Formula, Space group, Case, Functional, Remark, Result, observed
Ti2ZnSn, I4/mmm, -, HSE, -, elastic Debye temperature θ_D 419.5 K, -
rhombohedral Al₂C₂Nb, "R3̄m, #166", -, r²SCAN, -, formation energy from the elements -0.26 eV atom⁻¹, -
MgCd2ZnO4, R3m, -, r²SCAN, -, volume 13.9 Å^3/atom, -
monoclinic InZn₂, "C2/m, #12", -, HSE, without LO-TO splitting, highest optical phonon frequency at Γ 133 cm-1, -
Pt, -, (110)-plane biaxial strain: +0.5%, SOGGA, -, theoretical bandgap energy 0.00 eV, "unstrained Pt (Fm-3m): band gap = 0 eV (a metal, no gap)"
orthorhombic AlLaPdZn₂, "Imm2, #44", -, PET-OMat-S (machine-learned potential), -, G_H 17.56 GPa; Hill-averaged Young's modulus 48.91 GPa; VRH Poisson's ratio 0.393; longitudinal sound speed in the polycrystalline material 3.856 km s⁻¹; v_t (polycrystal) 1.622 km s⁻¹; elastic Debye temperature θ_D 201.0 K, -
cubic Ba₂InO₆Ta, "Fm3̄m, #225", -, HSE06+BSE, -, E_b (lowest direct exciton) 0.976 eV; optical gap (lowest bright exciton) 5.419 eV; n at 589 nm including e–h interaction 2.200, -
tetragonal SiTa, "I4₁md, #109", -, HSE, -, volume 16.8 Å^3/atom, -
monoclinic Cd₃PbS₄, "Cm, #8", "under biaxial strain of +3% in the (100) plane, other dimensions fixed", r²SCAN, -, lowest zone-center optical phonon frequency (negative if imaginary) 33.26 cm-1, -
triclinic BBaSe₃, "P1, #1", -, r²SCAN, -, v_t (polycrystal) 1.532 km s⁻¹; elastic Debye temperature θ_D 165.1 K, -
cubic Fe₄Nb₃Sb₄V, "P4̄3m, #215", -, GGA-PBEsol, -, direction-averaged hole mass m_h (harmonic mean) 0.948 m₀; G_H 78.42 GPa; Hill-averaged Young's modulus 205.6 GPa; maximum zone-centre phonon frequency ω_max of the modelled cell 334.8 cm-1; ΔE_mix vs. F4̄3m NbFeSb and F4̄3m VFeSb 10.19 meV/atom; VRH Poisson's ratio 0.311, -
tetragonal CdIrZn₂, "I4̄m2, #119", -, WC, -, density of states N(E) averaged over approximately E_F ± 0.2 eV 0.344 states/eV per atom; average electron speed at the Fermi level 6.481 10⁵ m/s, -
MgHg2TeSSe, P21, -, PET-MAD-S 1.6 (machine-learned potential), -, volume 29.2 Å^3/atom, -
Ba4N2HI, R-3m, -, r²SCAN, without LO-TO splitting, highest optical phonon frequency at Γ 714 cm-1, -
hexagonal HIOSr, "P6₃mc, #186", -, PET-OMat-S (machine-learned potential), -, volume 23.3 Å^3/atom, -
LaTaO4, Cmc21, -, HSE, -, cell length a 3.940 Å; unit cell dimension b 14.80 Å; cell length c 5.636 Å; D_calc 7.759 g cm⁻³; mean nearest-neighbor separation 2.019 Å; shortest La–neighbor distance in the first coordination shell 2.381 Å, "a = 3.931, b = 14.793, c = 5.618 Å (diffraction, on the paper's own axes)"
tetragonal AgCuMgSe₄Si, "I4̄, #82", -, AM05, -, volume 23.2 Å^3/atom, -
rhombohedral CaCd₂Te₄Zn, "R3m, #160", -, HISS, -, volume 35.3 Å^3/atom, -
tetragonal Au₃In, "I4/mmm, #139", -, HSE, -, theoretical bandgap energy 0.00 eV, -
cubic Co₄IrSc, "F4̄3m, #216", -, r²SCAN, -, cell length a 6.735 Å; D_calc 10.28 g cm⁻³; mean nearest-neighbor separation 2.504 Å, -
trigonal As₃Ga₂In₂Sb, "P3m1, #156", at 2 GPa, GFN1-xTB (tight binding), -, lowest zone-center optical phonon frequency (negative if imaginary) -28.83 cm-1, -
trigonal C₂NNbTi₂, "P3m1, #156", -, MACE-MPA-0 (machine-learned potential), -, elastic tensor component C44 205.3 GPa; VRH Poisson's ratio 0.237; longitudinal sound speed in the polycrystalline material 9.370 km s⁻¹; v_t (polycrystal) 5.499 km s⁻¹; elastic Debye temperature θ_D 831.7 K, -
monoclinic Al₇Ru, "P2/m, #10", -, MACE-MPA-0 (machine-learned potential), without LO-TO splitting, highest optical phonon frequency at Γ 328 cm-1, -
rhombohedral PScSeZr, "R3m, #160", -, PET-MAD-S 1.6 (machine-learned potential), -, lowest zone-center optical phonon frequency (negative if imaginary) 148.4 cm-1, -
CaZnSn, P63/mmc, on the lattice of BaZnSn, GGA-PBEsol, -, "density of states N(E) averaged over approximately E_F ± 0.2 eV 0.363 states/eV per atom; isotropically averaged Drude plasma energy 2.164 eV; ab-plane unscreened plasma frequency 2.394 eV; intraband plasma energy for polarisation parallel to the c axis 1.607 eV; bulk resistivity × MFP, directional mean 47.40 10⁻¹⁶ Ω m²; ρλ perpendicular to the c-axis 43.09 10⁻¹⁶ Ω m²", -
tetragonal NbPSi, "P4/nmm, #129", under +1.5% shear between [001] and [110], GGA-PBEsol, without LO-TO splitting, highest optical phonon frequency at Γ 473 cm-1, -
trigonal C₃Ge₄Pb, "P3m1, #156", -, LDA, -, K_0 113 GPa, -
Pb4CdS3Se2, I4mm, -, r²SCAN, -, effective mass of electrons 0.21 m₀, -
tetragonal BaO₄Se, "I4₁/amd, #141", -, r²SCAN, -, volume 17.7 Å^3/atom, "BaO4Se (Pnma): volume = 15.63 Å³/atom (293 K, diffraction)"
tetragonal KNa₂O₄P, "I4̄2m, #121", same cell size and shape as KNa₂AsO₄, r²SCAN, -, mean nearest-neighbor separation 1.923 Å; average of the 4 shortest interatomic distances from the P site 1.555 Å, -
tetragonal CuIn₄Ir, "P4/mmm, #123", -, vdW-DF-cx, -, density of states N(E) averaged over approximately E_F ± 0.2 eV 0.476 states/eV per atom, -
rhombohedral Al₄As₄CdSe, "R3m, #160", -, PET-OMat-S (machine-learned potential), -, K_0 62 GPa, -